DFT results

When GeV₃O₉ (Cc) is calculated with r2SCAN+U, the bulk modulus is 51 GPa.

We ran r²SCAN on Pd₅Se₄ (P2₁/c) and found that its bulk modulus is 110 GPa.

We ran r²SCAN on ZnIn₂SnP₄ (I-4) and found that its bulk modulus is 71 GPa.

We ran r²SCAN on Zr₂MoIn (Fm-3m) and found that its bulk modulus is 134 GPa.

When Cd4Se3S (Pmn21) is calculated with r2SCAN+rVV10, the bulk modulus is 56 GPa.

When Co₈Ni (I4/mmm) is calculated with r2SCAN+rVV10, the bulk modulus is 212 GPa.

We ran r²SCAN on C14 WBe2 (P63/mmc) and found that its bulk modulus is 228 GPa.

When NaGaSi2O6 (C2/c) is measured, the bulk modulus is 122 GPa (clinopyroxene, 300 K). When NaGaSi₂O₆ clinopyroxene is calculated with r²SCAN, the bulk modulus is 129 GPa.